* BaEu₄Cd [P4/mmm, tetragonal]: DFT (PBEsol) (remark: without LO-TO splitting) highest Γ-point phonon frequency 101 1/cm
* Co₂RhNi₃Cd₆ [Immm, orthorhombic], using the Co₂RhNi₃Zn₆ cell parameters: DFT (r2SCAN) (remark: without LO-TO splitting) highest Γ-point phonon frequency 352 1/cm
* FeNi₂Te₄ [C2/m, monoclinic]: DFT (PBEsol) mean atomic volume 19.2 Å^3/atom
* strontium metaplumbate [R-3, rhombohedral]: HISS+SOC mean atomic volume 15.4 Å^3/atom [experimental value: SrPbO3 (Pnma): volume 14.54 Å³/atom (diffraction)]
* Cu2SiS3 [Cmc21]: DFT (PBEsol) lowest optical phonon frequency at Γ (imaginary shown as negative) 67.45 1/cm
* LiCuSc₂Se₄ [I-42m, tetragonal], [100]–[001] shear strain: +3.6%: DFT (PBEsol) lowest optical phonon frequency at Γ (imaginary shown as negative) 49.86 1/cm, average high-frequency dielectric constant 7.079, long-wavelength refractive index n_∞ averaged over polarisation directions 2.661
* InGa₅As₆ [Pmm2, orthorhombic], using the InGa₅P₆ cell parameters: DFT (r2SCAN) theoretical lowest direct band-gap energy E_dir 1.406 eV
* Ti2TaMo3 [P4mm]: EAM (force field) (remark: without LO-TO splitting) highest Γ-point phonon frequency 261 1/cm
* KNaLiSb [R3m, rhombohedral]: PBEsol on HSE06 bands with spin–orbit coupling isotropic average of the electron mobility at room temperature 380.3 cm²/(V s), electron mobility in the ab plane at room temperature 392.6 cm²/(V s), c-axis component of the electron mobility tensor at room temperature 355.7 cm²/(V s), μ_h (300 K, directional average) 37.31 cm²/(V s), mobility of holes parallel to the basal plane at room temperature 55.45 cm²/(V s), 300 K hole mobility along the crystallographic c axis 1.033 cm²/(V s)
* HfTaN₂ [I4₁/amd, tetragonal]: DFT (PBEsol) formation enthalpy -1.46 eV atom⁻¹
* RhNiAl₂ [P4/mmm, tetragonal]: DFT (r2SCAN) electrical resistivity at 300 K 9.1 μΩ-cm
* AgSc₂AsSe₂ [I-4m2, tetragonal], using the AgGa₂AsSe₂ cell parameters: BEEF-vdW (remark: without LO-TO splitting) highest Γ-point phonon frequency 317 1/cm
* PdSnF6 [R-3m], on the lattice of PdPbF6: hybrid DFT (HSE06) theoretical E_g 2.50 eV
* SrCaO₄ [C2/m, monoclinic]: DFT (PBEsol) static relative permittivity 12.2
* wolframite-type magnesium wolframate [P2/c, monoclinic], +0.8% (001) biaxial strain: DFT (r2SCAN) theoretical lowest direct band-gap energy E_dir 3.861 eV [experimental value: unstrained MgWO4 (wolframite, monoclinic, P2/c): band gap 4.06 eV]
* EuMg₂Ag [Cmcm, orthorhombic]: DFT (r2SCAN) mean atomic volume 25.5 Å^3/atom
* silicon monophosphide [P6₃mc, hexagonal]: PET-MAD-S 1.6 (machine-learned potential) (remark: doubtful: it includes the strain energy of another functional's geometry) relative energy vs. the R-3m polymorph 274.3 meV per atom
* In₄AlP₄Bi [Imm2, orthorhombic]: GFN1-xTB (tight binding) (remark: without LO-TO splitting) highest Γ-point phonon frequency 343 1/cm
* FrAgCu₂Se₂ [C2/m, monoclinic], +1% (010) biaxial strain: r2SCAN+D3(BJ) (remark: without LO-TO splitting) highest Γ-point phonon frequency 332 1/cm
* MgCdZn4O6 [Pmm2]: DFT (r2SCAN) harmonic average of the effective mass of holes over crystal directions 0.732 mₑ
* Sr2Y2AgAuSe2Te4 [Amm2]: hybrid DFT (HSE06) theoretical E_g 1.53 eV
* LuZnNO [P4/mmm]: DFT (r2SCAN) mass per unit volume 9.419 g cm⁻³, mean nearest-neighbour (NN) spacing 2.163 Å, lattice parameter a 3.319 Å, lattice parameter c 4.325 Å, average nearest-neighbor distance at the 6-coordinate Zn site 2.286 Å
* LaIrCuZn [R3m, rhombohedral]: MACE-MPA-0 (machine-learned potential) mean atomic volume 20.2 Å^3/atom
* Ga₃AlBN₅ [R3m, rhombohedral]: DFT (r2SCAN) theoretical E_g 2.89 eV
* HfTaMo4 [Cmmm], on the lattice of TiTaMo4: DFT (PBEsol) electron-phonon coupling constant λ 0.227, mean free path of electrons at room temperature 17.83 nm
* Cs₂Ag₂SeTe [P-6m2, hexagonal]: SCAN+rVV10 formation enthalpy -0.76 eV atom⁻¹
* WRuCu₂ [Amm2, orthorhombic]: DFT (r2SCAN) D(E) averaged from about 0.2 eV below to about 0.2 eV above E_F 0.645 states/eV per atom
* Y₂Ni₂Te [P-6m2, hexagonal]: DFT (PBEsol) lattice parameter a 3.983 Å, lattice parameter c 7.810 Å, mass per unit volume 6.542 g cm⁻³, mean nearest-neighbour (NN) spacing 2.710 Å
* Rb₂Cd₂F₄BrCl [I4mm, tetragonal]: DFT (PBEsol) mean atomic volume 23.3 Å^3/atom
* BaSr₃Mg₂As₄ [Cm, monoclinic], uniaxial strain ∥ [001]: +1.5%: DFT (PBEsol) theoretical E_g 1.00 eV
* HSF [P2₁2₁2₁, orthorhombic]: HSE06+D3 (remark: doubtful: two programs disagree under rVV10) b lattice parameter 6.096 Å
* W2MnSe4Te2 [P3m1]: HSE12 (remark: not the ground state) magnetization M 0.37 μ_B/atom